Simulation summary

N12 predicts that ordered ScHf1.5Zr1.5N4 [Fmmm] has a volume of 11 Å³/atom.

PBEsol predicts that vanadium(III) oxyfluoride [P4_12_12] has a volume of 11 Å³/atom.

r2SCAN predicts that La2Ni2O5 [P4_2/m] has a volume of 13 Å³/atom.

rVV10 gives TaSe2H [Cm] a volume of 17 Å³/atom.

PET-OMat-S (machine-learned potential) gives V3W2Mo3 [Immm] a volume of 15 Å³/atom.

r2SCAN gives BaMg2AgSi [Fmm2] a volume of 25 Å³/atom.

PBEsol gives Ta3VPt4 [Fmm2] a volume of 15 Å³/atom.

PET-MAD-S 1.6 (machine-learned potential) gives WPt3 [P6_3/mmc] a volume of 15 Å³/atom.

PBEsol gives Nb4CoRh3 [Fmm2] a volume of 15 Å³/atom.

r2SCAN gives ordered Sn1.5Si0.5GeN4 [Cm] a volume of 11 Å³/atom.

r2SCAN gives Rb2TlFeO4 [I-4] (remark: not the ground state) a volume of 19 Å³/atom.

SevenNet-l3i5 (machine-learned potential) predicts that Cs2PdAuO4 [Amm2] has a volume of 25 Å³/atom.

MACE-MPA-0 (machine-learned potential) gives Co3PdNi6 [P21/m] a volume of 11 Å³/atom.

SevenNet-l3i5 (machine-learned potential) predicts that CsInBr3 [P-1] has a volume of 46 Å³/atom.

PBEsol gives CeIr2B2C [I4/mmm] a volume of 13 Å³/atom. Measurements on it find a volume of 12.79 Å³/atom (diffraction).

HISS gives CsGdSe2 [R-3m] a volume of 33 Å³/atom.